Computed values

With DFT-LDA, we obtain for rhombohedral WSeTe (space group R3m) a computed smallest direct gap of 1.525 eV.

Experimentally, Hf2SSe3 (alloy, P-3m1) has a band gap of 1.35 eV (300 K, optical absorption edge). With DFT (PBEsol), we obtain for monoclinic Hf2SSe3 (space group C2) a computed smallest direct gap of 1.930 eV.

Calculations on tetragonal tungsten molybdenum oxide WMoO6 (space group P4mm) ((001) in-plane biaxial strain of +2%) with HSE06@PBE yield a computed smallest direct gap of 1.766 eV.

With hybrid DFT (HSE06), we obtain for rhombohedral aluminum vanadium nitride Al3V3N8 (space group R-3m) a computed smallest direct gap of 1.307 eV.

With DFT (r2SCAN), we obtain for tetragonal rubidium silver oxide RbAgO (space group I4/mmm) (initial space group I-4m2) a computed smallest direct gap of 1.842 eV.

Calculations on rhombohedral Sr10As5ClBr4 (space group R-3m) with TPSS yield a computed smallest direct gap of 1.548 eV.

Calculations on monoclinic InAl3B2N6 (space group Cm) (constrained to the GaAl3B2N6 lattice) with DFT (PBE) yield a computed smallest direct gap of 1.291 eV.

Calculations on tetragonal calcium aluminum zirconium oxide CaAl2ZrO6 (space group P4/mmm) (constrained to the PbAl2ZrO6 lattice) with PBE0@PBE yield a computed smallest direct gap of 5.105 eV.

Calculations on tetragonal yttrium indium aluminum nitride YInAlN3 (space group I4mm) (under an applied pressure of 2.5 GPa) with PBE0@PBE yield a computed smallest direct gap of 2.791 eV.

With GFN1-xTB (tight binding), we obtain for Mo2S3Se (space group P3m1) (+1.2% uniaxial strain along [11-20]) (remark: doubtful: it relaxed to a cell whose proportions differ from the given one's by over 8%) a computed smallest direct gap of 0.893 eV.

Calculations on TiHfO4 (space group F-43m) (+1% biaxial strain in the (001) plane) with DFT (r2SCAN) yield a computed smallest direct gap of 4.531 eV.

Calculations on α-lithium aluminium oxide (under an applied pressure of 3 GPa) with GW (G0W0@PBE) yield a computed smallest direct gap of 9.273 eV.